Within MACE-MPA-0 (machine-learned potential), Sr$_2$ZrSnO$_6$ (space group P4/mbm) is found to have a maximum zone-centre vibrational frequency of the computational cell of 756.0 cm^-1 and a relative energy vs. I4/m ordering of 13.97 meV/atom.
Fe$_4$C (space group Pm$\bar{3}$m) (spin polarisation off) was studied in PBE, where its density of electronic states g(E) within roughly 0.4 eV on either side of the Fermi level equals 2.064 states/eV per atom and its energy relative to the ferromagnetically initialized state equals 313.0 meV per Fe atom.
ordered W$_{0.75}$Mo$_{0.25}$O$_3$ (space group I4mm) (under biaxial strain of +1.5% in the (100) plane) was studied in PBEsol (remark: doubtful), where its m$_e$* equals 0.23 m₀.
CdBeSSe (space group P3m1) was studied in PBE, where its V/N equals 21.5 Å³/atom.
Lu$_2$Ni$_3$Si$_5$ (space group Ibam) (uniaxial strain ∥ [010]: +2%) was studied in PBE, where its longest center-to-vertex distance in the Si coordination polyhedron equals 2.581 angstrom and its average lateral strain equals -0.656 %.
Heusler VFe$_2$Si (at the lattice parameters of MnFe$_2$Si) was studied in SCAN, where its calculated band gap equals 0.00 eV.
Within PBE, TaNbO$_5$ (space group P1) (ordered, space group P1, 33% unlike pairs) (remark: doubtful: it includes the strain energy of another functional's geometry) is found to have a formation energy per atom of -2.74 eV atom⁻¹.
Within PBE, CoNiTe$_2$ (space group P$\bar{3}$m1) (uniaxial strain ∥ [0001]: -2%) is found to have a V/N of 17.9 Å³/atom.
Within vdW-DF, TiReS$_4$ (space group P$\bar{6}$m2) is found to have a magnetization M of 0.02 μB per atom.
Within PW91, Zr$_2$N (space group P4$_2$/mnm) is found to have a density of electronic states g(E) within roughly 0.2 eV on either side of the Fermi level of 0.516 states/eV per atom.
HfZr$_2$VTe$_8$ (space group P3m1) was studied in PBE (remark: doubtful: it includes the strain energy of another functional's geometry), where its formation energy per atom equals -0.71 eV atom⁻¹.
Within CHGNet 0.3.0 (machine-learned potential), 2H-silicon carbide (space group P6$_3$mc) (remark: without LO-TO splitting) is found to have a highest phonon wavenumber at q = 0 (without LO–TO splitting) of 665 cm^-1. As measured, SiC (3-layer polytype, F-43m) has a highest zone-centre phonon of 795 cm⁻¹ (Raman).
Mn$_2$Zn$_2$Ta$_2$O$_9$ (space group P$\bar{3}$c1) was studied in PBE+U, where its V/N equals 11.8 Å³/atom.
Within PET-OMat-S (machine-learned potential), Mg$_4$MoN$_4$ (space group P$\bar{4}$3m) is found to have a wavenumber of the lowest-lying optical phonon at the Brillouin zone centre (negative if imaginary) of 171.2 cm^-1.
Within WC, RuCoNi (space group I4mm) is found to have a density of electronic states g(E) within roughly 0.2 eV on either side of the Fermi level of 1.428 states/eV per atom, a Fermi velocity averaged over the Fermi surface of 2.973 10⁵ m/s, a DOS spin polarization near E$_F$ of -3.85 % and a maximum spin magnetic moment on a single atom of 0.851 Bohr magnetons.
Within r²SCAN, ZrSi$_3$O$_8$ (space group P3m1) is found to have a crystallographic density D$_x$ of 2.122 g/cm3, a ⟨d$_{NN}$⟩ of 1.635 angstrom, a lattice parameter a of 5.427 angstrom, a unit-cell parameter c of 9.312 angstrom and an average of the 4 shortest interatomic distances from the Zr site of 1.923 angstrom.
ordered ScAl$_{0.5}$Ga$_{0.5}$O$_3$ (space group R3) (under biaxial strain of +3.6% in the (0001) plane) was studied in PBE, where its hole effective mass (harmonic mean over directions) equals 0.945 m₀, its strain energy equals 32.41 meV/atom and its direction-averaged in-plane stress σ$_{ip}$ (positive for tension) equals 13.52 GPa.
ordered Si$_{0.625}$Ge$_{0.375}$ (space group P$\bar{4}$3m) (under biaxial strain of +1.2% in the (111) plane) was studied in revPBE, where its hole effective mass (harmonic mean over directions) equals 0.162 m₀.
ordered GaTe$_{0.5}$Se$_{0.5}$ (space group R3m) was studied in PET-MAD-S 1.6+D3(BJ) (machine-learned potential), where its wavenumber of the lowest-lying optical phonon at the Brillouin zone centre (negative if imaginary) equals 51.33 cm^-1.
Ba$_2$LaNbO$_6$ (space group C2/m) (under biaxial strain of +0.75% in the (010) plane) was studied in r²SCAN, where its lattice parameter a equals 10.61 angstrom, its unit-cell parameter b equals 6.049 angstrom, its unit-cell parameter c equals 6.214 angstrom, its crystallographic density D$_x$ equals 6.138 g/cm3, its ⟨d$_{NN}$⟩ equals 2.188 angstrom and its smallest first-neighbour distance of lanthanum equals 2.385 angstrom.
Within LAK, Ni$_2$AgSn (space group Fm$\bar{3}$m) is found to have a density of electronic states g(E) within roughly 0.2 eV on either side of the Fermi level of 0.571 states/eV per atom and a Fermi velocity averaged over the Fermi surface of 6.265 10⁵ m/s.
Within PBE, V$_3$Co$_2$Si (space group Fd$\bar{3}$m) is found to have a lattice parameter a of 10.57 angstrom.
Within r²SCAN, a free-standing 2D crystal of ordered Hf$_{0.5}$Zr$_{0.25}$Ti$_{0.25}$NBr (biaxially strained in plane by +1.5%) (remark: doubtful) is found to have a CBM depth below vacuum of 5.11 eV.
CoAgAl$_2$ (space group P4/mmm) (ferromagnetic configuration) was studied in PBEsol, where its magnetization M equals 0.13 μB per atom.